[r2SCAN] Ni2ScSbO6 [R3]: largest atomic moment = 1.61 μB, magnetisation = 0.00 T, lead of parallel spins over the best other order = -26 meV per magnetic atom; vs expt.: ordered moment = 1.87 μB (for Ni, in a helical model with equal moments, at 1.7 K, by neutron diffraction, on a powder)
[r2SCAN] MnNi6Al [P4/mmm]: largest atomic moment = 3.53 μB, magnetisation = 0.85 T, size of the spin polarisation at Fermi level = 22 %, lead of parallel spins over the best other order = 26 meV per magnetic atom; vs expt.: MnNi6Al (alloy, Pm-3m): saturation moment per atom = 0.4662 μB (vibrating sample magnetometer down to 4.2 K)
[r2SCAN] NdEuMn4Ge4 [P4/mmm] (remark: 4f moments left out; the magnetic order is undecided): largest atomic moment = 6.77 μB, magnetisation = 0.41 T, size of the spin polarisation at Fermi level = 25.3 %, lead of parallel spins over the best other order = -90 meV per magnetic atom
[r2SCAN] YFe4B [P6/mmm]: largest atomic moment = 2.80 μB, magnetisation = 1.24 T, size of the spin polarisation at Fermi level = 6 %, lead of parallel spins over the best other order = 24 meV per magnetic atom
[r2SCAN] Cu6InO8 [Fm-3m]: largest atomic moment = 0.54 μB, magnetisation = 0.05 T, size of the spin polarisation at Fermi level = 4 %, lead of parallel spins over the best other order = -44 meV per magnetic atom
[r²SCAN+U+rVV10] PtVO4 [Cmmm]: largest atomic moment = 0.83 μB, magnetisation = 0.00 T, lead of parallel spins over the best other order = -17 meV per magnetic atom
[r²SCAN+U] KV3O7 [C2/m] (remark: the magnetic order is undecided): largest atomic moment = 0.71 μB, magnetisation = 0.16 T, lead of parallel spins over the best other order = 0.0 meV per magnetic atom
[r2SCAN] Co5Al6 [P-3m1]: largest atomic moment = 0.71 μB, magnetisation = 0.00 T, size of the spin polarisation at Fermi level = 0.00 %, lead of parallel spins over the best other order = -6 meV per magnetic atom
[r²SCAN+U] SrMnF5 [C2/c]: largest atomic moment = 3.25 μB, magnetisation = 0.00 T, lead of parallel spins over the best other order = -24 meV per magnetic atom
[r2SCAN] Y2MgO [R-3m]: largest atomic moment = 0.12 μB, magnetisation = 0.00 T, size of the spin polarisation at Fermi level = 0.00 %
[HSE06] FeO [C2/c]: largest atomic moment = 3.43 μB, magnetisation = 0.00 T, lead of parallel spins over the best other order = -22 meV per magnetic atom; vs expt.: FeO (Fm-3m): ordered moment = 4.03 μB (for Fe, for the composition Fe₀.₉₉O, at 8 K, by neutron diffraction, on a powder)
[r2SCAN] PaV3O6 [R3]: largest atomic moment = 1.90 μB, magnetisation = 0.20 T, lead of parallel spins over the best other order = -75 meV per magnetic atom
[r2SCAN] V2Mn3Ga [P-3m1]: largest atomic moment = 3.07 μB, magnetisation = 0.63 T, size of the spin polarisation at Fermi level = 1 %
[r²SCAN+U] rhombohedral LaFeO3 [R-3c]: largest atomic moment = 3.92 μB, magnetisation = 0.00 T, lead of parallel spins over the best other order = -252 meV per magnetic atom; vs expt.: LaFeO3 (orthoferrite (perovskite), Pnma): saturation magnetisation = 0.00829 T (298 K, weak net moment of canted antiferromagnet); LaFeO3 (orthorhombic perovskite, Pnma): ordered moment = 4.6 μB (for Fe)
[HSE06] Y3CoO6 [Cmc2_1] (remark: the magnetic order is undecided): largest atomic moment = 2.85 μB, magnetisation = 0.35 T, lead of parallel spins over the best other order = 1 meV per magnetic atom
[r2SCAN] Mn3Ir5 [Cmmm]: largest atomic moment = 3.51 μB, magnetisation = 0.22 T, size of the spin polarisation at Fermi level = 49 %, lead of parallel spins over the best other order = -200 meV per magnetic atom
[r²SCAN+U] Sr2MnMoO6 [P2_1/c]: largest atomic moment = 4.16 μB, magnetisation = 0.00 T, lead of parallel spins over the best other order = -14 meV per magnetic atom; vs expt.: ordered moment = 4.17 μB (for Mn, 1.8 K, neutron powder diffraction)
[r2SCAN] Mn12Ge5 [I4/m]: largest atomic moment = 3.85 μB, magnetisation = 0.65 T, size of the spin polarisation at Fermi level = 62 %, lead of parallel spins over the best other order = -79 meV per magnetic atom
[r2SCAN] FeNiSb4 [P2/m]: largest atomic moment = 1.44 μB, magnetisation = 0.00 T, size of the spin polarisation at Fermi level = 0.00 %, lead of parallel spins over the best other order = -14 meV per magnetic atom
[r2SCAN] HoFe6Al6 [Immm] (remark: 4f moments left out; the magnetic order is undecided): largest atomic moment = 2.33 μB, magnetisation = 0.77 T, size of the spin polarisation at Fermi level = 0.00 %, lead of parallel spins over the best other order = 3.4 meV per magnetic atom; vs expt.: HoFe6Al6 (alloy, I4/mmm): saturation moment per atom = 0 μB (4.2 K, magnetization)
[r2SCAN] DyFeAl4 [P2_1/m] (remark: 4f moments left out): largest atomic moment = 1.85 μB, magnetisation = 0.00 T, size of the spin polarisation at Fermi level = 0.00 %, lead of parallel spins over the best other order = -105 meV per magnetic atom
[r²SCAN+U] Cu2NiSiO5 [C2/m]: largest atomic moment = 1.71 μB, magnetisation = 0.00 T, lead of parallel spins over the best other order = -5.6 meV per magnetic atom
[HSE06] Al4V2O9 [P-3c1]: largest atomic moment = 1.53 μB, magnetisation = 0.00 T, lead of parallel spins over the best other order = -2 meV per magnetic atom
[r2SCAN] Y3VO6 [R-3] (remark: the magnetic order is undecided): largest atomic moment = 1.58 μB, magnetisation = 0.17 T, lead of parallel spins over the best other order = 0.0 meV per magnetic atom